Calculated properties

monoclinic SrW2O6 (C2/m, monoclinic), -1% biaxial strain in the (001) plane; DFT (PBEsol) (remark: without LO-TO splitting); top zone-centre optical mode: 768 1/cm
orthorhombic BaSrGa4S4Se4 (C222, orthorhombic), at 4 GPa; r2SCAN meta-GGA (remark: without LO-TO splitting); top zone-centre optical mode: 397 1/cm
La3FeSb (P4mm); HSEsol (remark: without LO-TO splitting); top zone-centre optical mode: 202 1/cm
MgHg2ZnTe4 (P-4m2), on the lattice of CdHg2ZnTe4; DFT-LDA (remark: without LO-TO splitting); top zone-centre optical mode: 274 1/cm
monoclinic La4Ga3Si5 (Cm, monoclinic), on the lattice of Sc4Ga3Si5; DFT (PBEsol) (remark: without LO-TO splitting); top zone-centre optical mode: 449 1/cm
orthorhombic NiBiTe (Pmn2_1, orthorhombic); SevenNet-0 (machine-learned potential) (remark: without LO-TO splitting); top zone-centre optical mode: 163 1/cm
B20 PtAl, +3.6% uniaxial strain along [111]; DFT (PBEsol) (remark: without LO-TO splitting); top zone-centre optical mode: 342 1/cm
tetragonal Pt4Pd6LiZn (I4/mmm, tetragonal); MACE-MPA-0 (machine-learned potential) (remark: without LO-TO splitting); top zone-centre optical mode: 393 1/cm
rhombohedral SrNi2Cd (R-3m, rhombohedral); MACE-MPA-0 (machine-learned potential) (remark: without LO-TO splitting); top zone-centre optical mode: 209 1/cm
rhombohedral Cs2AuCl (R-3m, rhombohedral); r2SCAN meta-GGA (remark: without LO-TO splitting); top zone-centre optical mode: 112 1/cm
tetragonal Li2N3Br (P4/mbm, tetragonal); DFT (PBEsol) (remark: without LO-TO splitting); top zone-centre optical mode: 2255 1/cm
cubic yttrium oxyfluoride (F-43m, cubic), on the lattice of LaOF; PET-OMat-S (machine-learned potential) (remark: without LO-TO splitting); top zone-centre optical mode: 304 1/cm
orthorhombic K2MgH3F (Immm, orthorhombic), +2% biaxial strain in the (001) plane; DFT (PBEsol) (remark: without LO-TO splitting); top zone-centre optical mode: 1127 1/cm
alpha-mercury sulfide, +1.6% biaxial strain in the (11-20) plane, other dimensions held; PBEsol+D3 (remark: without LO-TO splitting); top zone-centre optical mode: 312 1/cm [lab value: unstrained HgS (P3121): highest zone-centre phonon = 342 cm⁻¹ (Raman and infrared spectroscopy)]
VFeCoIn (F-43m); DFT (PBEsol) (remark: not the ground state; without LO-TO splitting); top zone-centre optical mode: 247 1/cm
tetragonal ScAu4 (I4/m, tetragonal); DFT (PBEsol) (remark: without LO-TO splitting); top zone-centre optical mode: 221 1/cm